Simulation summary

| formula | symmetry | functional | result | measured |
|---|---|---|---|---|
| HgF2 | Fm-3m | HSEsol | E_form -1.50 eV atom⁻¹ | formation enthalpy = -422.6 kJ/mol (cubic, 298 K) |
| LiYF4 | I41/a | r2SCAN+D3 | C33 176 GPa; C44 41.1 GPa; C66 22.8 GPa | C33 = 156 GPa (ultrasonic), C44 = 40.9 GPa (single crystal), C66 = 17.7 GPa (single crystal) |